{"formula": "Nd2SbO2", "sg": "I4/mmm", "case": "(101) surface, 3.8 Å film", "xc": "PBE", "γ_surf [J m-2]": 0.6}
{"formula": "SrCaF₄", "sg": "P4/mmm, no. 123", "xc": "r2SCAN", "elastic stiffness constant C44 [GPa]": 31.91}
{"formula": "CoPd(001) slab", "sg": "Fd-3m, no. 227", "case": "3.8 Å thick layer", "xc": "PBE", "γ_surf [J m-2]": 1.7}
{"formula": "ZrAsBr", "sg": "P3m1, no. 156", "case": "sheet, 1-layer-thick film", "xc": "PBE+D3(BJ)", "formation energy from the elements [eV per atom]": -0.9}
{"formula": "Pb₂SnS₂Te", "sg": "I4mm, no. 107", "xc": "PBEsol0", "calculated energy gap [eV]": 1.9}
{"formula": "Ga₃N₂P", "sg": "P3m1, no. 156", "xc": "PBEsol", "average DOS within approximately ±0.4 eV of the Fermi level [states/eV per atom]": 0.068}
{"formula": "Al₃InAsSb₃(11-20) slab", "sg": "R3m, no. 160", "case": "4.3 Å thick layer", "xc": "MACE-MPA-0+D3(BJ) (machine-learned potential)", "γ_surf [J m-2]": 0.8}
{"formula": "In₂AuSb₃", "sg": "Imm2, no. 44", "xc": "r2SCAN+rVV10", "mean atomic volume [A^3/atom]": 32}
{"formula": "ZrHf₃O₈(100) slab", "sg": "Cmmm, no. 65", "case": "3.4 Å thick layer", "xc": "PBEsol", "γ_surf [J m-2]": 2.1}
{"formula": "Li₂GaAlO₄(010) slab", "sg": "C2/m, no. 12", "case": "7.2 Å thick layer", "xc": "PBE", "conduction band minimum below the vacuum level [eV]": 3.3}
{"formula": "LiSbTe₂(10-10) slab", "sg": "P-3m1, no. 164", "case": "7.4 Å thick layer", "xc": "HSE06", "ionization potential (IP) [eV]": 5.4}
{"formula": "Ca₃Cu₂O₄Cl₂", "sg": "I4/mmm, no. 139", "case": "neutral fluorine interstitial (Fᵢ), 44-atom simulation cell", "xc": "r2SCAN+D4", "average DOS within approximately ±0.4 eV of the Fermi level [states/eV per atom]": 0.148}
{"formula": "MoTe₂", "case": "sheet", "xc": "PW91", "ionization potential (IP) [eV]": 4.9}
{"formula": "KScHfSnO₆", "sg": "Pm, no. 6", "xc": "PBE", "ρ [g/cm³]": 5.579, "mean nearest-neighbour distance [Å]": 2.082, "cell parameter a [Å]": 5.131, "b [Å]": 3.522, "c-axis lattice parameter [Å]": 7.860, "lattice angle β of the conventional cell [deg]": 90.08}
{"formula": "lacunar spinel GaTa₄Se₈(001) slab", "case": "5.2 Å thick layer", "xc": "r2SCAN+rVV10", "vacuum work function [eV]": 4.8}
{"formula": "NaLiY₂O₄", "sg": "P2₁, no. 4", "xc": "PBEsol", "cell parameter a [Å]": 6.038, "b [Å]": 6.353, "c-axis lattice parameter [Å]": 6.060}
{"formula": "CaRh₂O₄", "sg": "Fd-3m, no. 227", "xc": "PBE", "cell parameter a [Å]": 8.949}
{"formula": "zinc-blende HfC", "xc": "PBE", "cell parameter a [Å]": 5.053, "ρ [g/cm³]": 9.807, "mean nearest-neighbour distance [Å]": 2.188, "shortest nearest-neighbor distance [Å]": 2.188, "experiment": "HfC (rocksalt, Fm-3m): density 12.3 g/cm³ (298 K)"}
{"formula": "MnVO₄", "sg": "Cmmm, no. 65", "xc": "PBE", "cell parameter a [Å]": 6.352, "b [Å]": 6.437, "c-axis lattice parameter [Å]": 2.864, "ρ [g/cm³]": 4.817, "mean nearest-neighbour distance [Å]": 1.908, "shortest nearest-neighbor distance [Å]": 1.905}
{"formula": "Ti2CN", "sg": "P4/mmm", "xc": "PET-OMAD-S (machine-learned potential)", "mean atomic volume [A^3/atom]": 10}
{"formula": "matlockite-type PbFBr", "xc": "PBE0@PBE", "calculated maximum gap around the Fermi energy [eV]": 4.200, "calculated ε(lowest unoccupied) − ε(highest occupied) [eV]": 4.200}
{"formula": "TaNbTe₈", "sg": "P422, no. 89", "xc": "PBEsol", "mean atomic volume [A^3/atom]": 28}
{"formula": "CSi₃", "sg": "R3m, no. 160", "xc": "MS2", "average DOS within approximately ±0.2 eV of the Fermi level [states/eV per atom]": 0.200, "Fermi velocity averaged over the Fermi surface [10⁵ m/s]": 7.902}
{"formula": "C", "sg": "R-3", "case": "(10-11) surface, 13.4 Å film, hydrogen-capped", "xc": "r2SCAN+D3(BJ)-ATM", "conduction band minimum below the vacuum level [eV]": 0.7}
{"formula": "MoReS₄", "sg": "Pmma, no. 51", "xc": "rev-vdW-DF2", "formation energy from the elements [eV per atom]": -0.8}
{"formula": "chalcopyrite AgInSe2", "sg": "I-42d", "case": "(110) surface, 4.3 Å film", "xc": "rev-vdW-DF2", "conduction band minimum below the vacuum level [eV]": 4.2}
{"formula": "Sn₃S₂Se₄", "sg": "P3m1, no. 156", "case": "bromine-for-selenium substitution (Br_Se) (site 4 of 4), 1/16 substitution", "xc": "PBE+D3(BJ)", "remark": "doubtful", "substitutional energy [eV]": -0.6}
{"formula": "In2Ga3As4Sb", "sg": "Cm", "xc": "PBEsol", "cell parameter a [Å]": 13.88, "b [Å]": 4.195, "c-axis lattice parameter [Å]": 10.27, "ρ [g/cm³]": 5.484, "mean nearest-neighbour distance [Å]": 2.511, "lattice angle β of the conventional cell [deg]": 119.4}
{"formula": "Ni", "sg": "Fm-3m, no. 225", "xc": "LDA", "average DOS within approximately ±0.2 eV of the Fermi level [states/eV per atom]": 1.793, "Fermi velocity averaged over the Fermi surface [10⁵ m/s]": 2.715, "spin polarisation of the electronic states near the Fermi level [%]": -79.85, "highest spin moment of any atom [Bohr magnetons]": 0.602, "experiment": "ordered moment 0.62 μB (for Ni, neutron scattering)"}
{"formula": "GdCo₂Ni₃", "sg": "Cmmm, no. 65", "xc": "PBEsol", "remark": "not the ground state", "average DOS within approximately ±0.4 eV of the Fermi level [states/eV per atom]": 1.192, "spin polarisation of the electronic states near the Fermi level [%]": -48.38, "highest spin moment of any atom [Bohr magnetons]": 6.694, "formation energy referenced to the P6/mmm phases of GdCo₅ and GdNi₅ [meV per atom]": 5.895}
{"formula": "Sc₃AlN₄(100) slab", "sg": "I4/mmm, no. 139", "case": "4.4 Å thick layer", "xc": "PBEsol", "conduction band minimum below the vacuum level [eV]": 2.7}
{"formula": "hexagonal close-packed Ag", "xc": "SCC-DFTB (tight binding)", "mean atomic volume [A^3/atom]": 19, "experiment": "volume 17.81 Å³/atom (diffraction)"}